Simulation summary

YAl2InN4 [Cmmm]; PBEsol (remark: doubtful); hole mass (harmonic mean over directions) 0.583 m_e
hcp Ru [P63/mmc], -1.6% biaxial strain in the (10-10) plane; revPBE; density of states within about 0.2 eV of the Fermi level 0.790 states/eV per atom; mean Fermi velocity 6.832 10⁵ m/s
ordered Rb0.5K0.5MgF3 [P4/mmm], -2.4% equibiaxial strain in (001); LDA; computed smallest direct gap 7.462 eV
perovskite potassium cobalt fluoride; PBE; net magnetic moment 0.00 μB/atom
RuNi [R-3m], +1.6% equibiaxial strain in (0001); PBE; density of states within about 0.2 eV of the Fermi level 1.439 states/eV per atom; mean Fermi velocity 3.541 10⁵ m/s; energy relative to the unstrained cell 9.986 meV/atom; mean in-plane stress, positive in tension 8.005 GPa
YGa2BN4 [P3m1]; r²SCAN; density 5.286 g/cm³; mean distance to the nearest neighbour 1.839 Å; lattice constant a 3.197 Å; lattice constant c 10.47 Å; mean distance from the Y site to its 4 nearest neighbours 2.150 Å
silver chromium diselenide (AgCrSe2) [R3m]; r²SCAN; largest spin moment on one atom 3.116 μB; vs observed: ordered moment = 2.53 μB (hexagonal delafossite-type, polar R3m, for Cr, 1.5 K, neutron powder diffraction)
IrNiSi2 [Pmm2], +1% equibiaxial strain in (001); PET-OMAD-S (machine-learned potential); volume 12.6 Å³/atom